[r²SCAN+rVV10] TiO₂ (titanium dioxide) [P2₁/c], lattice parameters set to ZrO₂ values: calculated energy gap = 2.80 eV [measured: unstrained TiO2 (phase not stated): band gap 3.2 eV (pure)]
[PBEsol] Pd-Pb compound PdPb₂ [I4/mcm], 2 GPa: calculated energy gap = 0.00 eV [measured: PdPb2 (I4/mcm) at ambient pressure: band gap 0 eV (a metal, no gap)]
[HSE06] Ce3ZrO8 [P4/mmm]: calculated energy gap = 3.53 eV
[GW (G0W0 from PBE)] InBN₂ [P3m1]: calculated energy gap = 1.47 eV
[LDA (VWN)] PtNi₃SiGe₃ [Pm]: calculated energy gap = 0.00 eV
[PBEsol] ruthenium cobalt nickel silicide (RuCo₃NiSi₁₀) [Cm], +2% strain applied along the [010] axis: calculated energy gap = 0.00 eV
[GLLB-SC] indium gallium aluminum phosphide (InGaAl₂P₄) [P4̄2m], -1.2% strain applied along the [001] axis: calculated energy gap = 2.49 eV
[HSE06] γ-germanium telluride: calculated energy gap = 0.00 eV [measured: GeTe (amorphous): optical gap 0.7 eV (298 K, Tauc extrapolation, optical absorption)]
[HSE06] InAlNSb [R3m]: calculated energy gap = 0.00 eV
[r²SCAN0] YTaO₄ (yttrium tantalate) [Cmmm], lattice parameters set to ScTaO₄ values: calculated energy gap = 5.53 eV [measured: unstrained YTaO4 (phase not stated): optical gap 5.0 eV (luminescence excitation spectrum)]
[PBEsol] SnGe₇S₂Se₆ [Pm], (001) in-plane biaxial strain of +1.6%, no out-of-plane cell relaxation: calculated energy gap = 0.82 eV
[LAK] W-Mo compound W₄Mo [C2/m], (100)-plane biaxial strain: +2.4%: calculated energy gap = 0.00 eV
[GW (G0W0 from PBE)] 3R-MoSSe [R3m]: calculated energy gap = 1.00 eV [measured: MoSSe (Janus 1H monolayer, P3m1): optical gap 1.75 eV (monolayer, 77 K, photoluminescence)]
[r²SCAN] Gd₂SeP [R3̄m], (0001)-plane biaxial strain: +0.5%: calculated energy gap = 0.00 eV
[PBEsol] barium yttrium sulfide (Ba₃Y₂S₆) [I4/mmm], [100], [001] shear strain component = +2.25%: calculated energy gap = 1.54 eV
[PBEsol] AgSn3 [Pm-3m]: calculated energy gap = 0.00 eV
[PBEsol] cobalt copper silicide (CoCuSi₄) [R3̄m], (0001)-plane biaxial strain: +1.5%: calculated energy gap = 0.00 eV
[PBE] Hf2GeSiO8 [I-4m2]: calculated energy gap = 4.46 eV
[PBE0] Janus SnSSe [P3m1]: calculated energy gap = 2.08 eV [measured: SnSSe (alloy, P-3m1): band gap 1.59 eV (nanostructure, diffuse reflectance)]
[HSE06@PBE] GaAlO3 [R3m], +1.6% biaxial strain in the (11-20) plane, other dimensions held: calculated energy gap = 4.42 eV [measured: GaAlO3 (alloy, R-3c): band gap 6.45 eV (film, XPS energy-loss onset)]
[HSE06] Ge₂Sb₂Se₂Te₃ [Cm], (001)-plane biaxial strain: +2.4%: calculated energy gap = 0.00 eV
[LDA] hafnium niobium nitride (Hf₃Nb₂N₅) [R3̄m], 3 GPa: calculated energy gap = 0.00 eV
[HSEsol] sodium calcium indium phosphide (NaCaIn₃P₄) [P4̄3m], lattice parameters set to NaSrIn₃P₄ values: calculated energy gap = 0.84 eV
[GW (G0W0 from PBEsol)] GeSi₂ [Imma], 6 GPa: calculated energy gap = 0.84 eV